First-principles data

HSE06 hybrid DFT gives Ba2ZnTeO6 (Fm-3m, #225) a theoretical electronic band gap of 2.75 eV. Measurements on Ba2ZnTeO6 (12-layer polytype, R-3m) find a band gap of 3.52 eV (powder, UV-visible absorption).

a calculation of effective masses (r2SCAN on HSE06's structure, without spin-orbit coupling) gives strontium niobium oxynitride (Ima2, #46) a direction-averaged hole mass of 0.54 m₀, a m*_DOS,e of 0.76 m₀, a minimum directional electron effective mass of 0.17 m₀, a m*e along the heaviest axis of 8.75 m₀, an energy separation to the next conduction band at the CBM of 0.34 eV and a density of states effective mass of holes mdh of 2.06 m₀.

r2SCAN+rVV10 gives MnSbO4 (Cmmm, #65) a mh* along the heaviest direction of 7.85 m₀, a splitting between the top two valence bands at the VBM of 1.18 eV, a minimum energy separation to the next conduction band for states near the CBM of 0.83 eV and a minimum energy spacing between the highest and second-highest valence bands near the band edge of 0.96 eV.

HSE06 with spin-orbit coupling gives Hg2GeTe4 (I-4, #82) a VBM Rashba splitting coefficient calculated with HSE06 of 0.46 eV Å, a HSE06-calculated overall uniaxial share of spin polarisation at the conduction band edge of 50 %, a HSE06 lowest direct band gap minus fundamental band gap, both including spin–orbit coupling of 0.00 eV and a HSE06 VBM valley splitting of 0.000 meV.

Boltzmann equation in PET-OMat (on a structure that the potential relaxed and DFT didn't) predicts that CeNiPb (F-43m, #216) (temperature: 300) has an isotropic average of the lattice thermal conductivity κl at 300 K from MLP-based BTE calculations of 4.40 W/mK, a lattice thermal conductivity along the most conductive direction at 300 K from the Boltzmann transport equation with a machine-learned potential of 4.40 W/mK, a smallest eigenvalue of κ_lat (ML potential, phonon BTE, T = 300 K) of 4.40 W/mK, a ratio of largest to smallest principal lattice thermal conductivity at 300 K from the phonon Boltzmann equation with a machine-learnt potential of 1.00, an isotropic average of κl at 300 K in the absence of isotopic disorder (MLFF-based Boltzmann transport calculation) of 4.40 W/mK and an average fractional linewidth Γ/ω at T = 300 K from the phonon BTE with an ML potential of 1.4 %.

r2SCAN+rVV10 gives RbCl3 (Pnma, #62) a min ω_opt(Γ) of 34 cm^-1 and a maximum zone-center phonon frequency with LO-TO splitting of 367 cm^-1.

DFT-LDA predicts that AgPd2Te3Se3 (R3, #146) has a magnetization M of 0.00 μ_B/atom.

r2SCAN meta-GGA gives SrIr2Ge2 (I4/mmm) a ρ_calc of 10.77 g/cm³, a ΔE vs. competing phases of -96 meV/atom, an E_coh per atom of 5.48 eV per atom and a total DOS at the Fermi energy of 0.23 per eV per atom.